Task: estimate the SevenNet-l3i5 (machine-learned potential) result for K2SnHfTeSe3 [Pm, #6].
Answer: formation energy per atom -1.04 eV per atom

Q: What does r²SCAN+SOC give for CsLi2AsBr6 [R-3, #148]?
A: The average electron effective mass is 1.25 m_0.

Q: What does PBEsol give for In2Ga5As7 [R3m, #160]?
A: The minimum optical phonon frequency ω_min at the Γ point (imaginary modes negative) is 29.07 cm-1.

Q: What does PBEsol give for BaPdBi2O6 [R3, #146] (remark: doubtful)?
A: The static relative permittivity is 23.0.

Q: What does PBEsol give for Ge3C [R3m, #160] (uniaxially strained by -0.75% along [11-20])?
A: The cell volume per atom is 17.0 Å^3/atom.

Task: estimate the PBEsol result for magnesium boron nitride [P4/mmm, #123] (uniaxially strained by -2.4% along [001]).
Answer: minimum optical phonon frequency ω_min at the Γ point (imaginary modes negative) 144.2 cm-1

Task: estimate the r²SCAN result for CaBeSe2 [Cm, #8] (remark: doubtful).
Answer: average electron effective mass 0.68 m_0

Q: What does r²SCAN give for BiAsTa2O8 [P-1]?
A: The hole effective mass (harmonic mean over directions) is 1.434 m_0 and the maximum phonon frequency at Γ (simulation cell) is 925.4 cm-1.

Task: estimate the HSE06 result for In2AlP2As [Cm, #8] (at 1.5 gigapascals).
Answer: longest In–X distance (X = first-shell neighbor) 2.645 Å and volume change -1.999 %

Task: estimate the HSE06 result for Pt3Ga [R-3m].
Answer: cell volume per atom 14.8 Å^3/atom
Experimentally, Pt3Ga (P4/mbm) has a volume of 14.76 Å³/atom (diffraction).

Q: What does PBEsol give for RbKCl2 [Fm-3m, #225]?
A: The average electron effective mass is 0.37 m_0.

Q: What does r²SCAN+rVV10 give for In2SnPb [I-4m2, #119] (uniaxially strained by +1% along [010])?
A: The cell volume per atom is 27.5 Å^3/atom.

Q: What does r²SCAN-L give for BeZnS2 [R3m, #160] (under biaxial strain of +0.8% in the (0001) plane)?
A: The cell volume per atom is 17.2 Å^3/atom.

Q: What does HSE06 give for FrPtH [Cmcm]?
A: The calculated band gap Eg is 1.36 eV.

Q: What does mBEEF give for WZrS2Se2 [P3m1, #156] (at the lattice parameters of WVS2Se2)?
A: The average DOS within approximately ±0.2 eV of the Fermi level is 0.199 states/eV per atom.

Task: estimate the r²SCAN+rVV10 result for Cr2AlGaS6 [Cm, #8].
Answer: average distance between Al and its 4 nearest neighbours 2.247 Å and average distance between Ga and its 4 nearest neighbours 2.270 Å

Q: What does DSH give for 2H-silicon carbide [P6_3mc, #186] (under +2.4% shear between [11-20] and [1-100])?
A: The calculated band gap Eg is 3.32 eV.
Experiment gives unstrained SiC (2H, P63mc) a band gap of 3.33 eV.

Task: estimate the PBEsol result for YPt2Sn [Fm-3m].
Answer: cell volume per atom 19.0 Å^3/atom

Task: estimate the OFR2 result for WNbS2TeSe [Pm, #6] (remark: doubtful: it includes the strain energy of another functional's geometry).
Answer: energy of mixing ΔE_mix (reference states: WNbS2Se2 and WNbS2Te2, both in space group R3m) -4.630 meV per atom

Task: estimate the r²SCAN+D4 result for Zn3STe2 [Cc].
Answer: hole effective mass (harmonic mean over directions) 0.320 m_0

Q: What does MACE-MPA-0 (machine-learned potential) give for AgSi [Immm, #71]?
A: The formation energy per atom is 0.24 eV per atom.

Q: What does HSE06 give for WPtAg [P4/nmm, #129] (under biaxial strain of -2.4% in the (001) plane)?
A: The calculated band gap Eg is 0.00 eV.

Task: estimate the r²SCAN result for Ga2AlBSb4 [P-42m, #111].
Answer: arithmetic mean of the Voigt and Reuss shear moduli 40.57 GPa, isotropic Young's modulus in the Voigt–Reuss–Hill (VRH) scheme 100.1 GPa, C11 104.8 GPa, C12 43.08 GPa and C13 42.37 GPa

Q: What does WC give for BaLaNi2Bi2 [P-3m1, #164]?
A: The average DOS within approximately ±0.2 eV of the Fermi level is 0.788 states/eV per atom.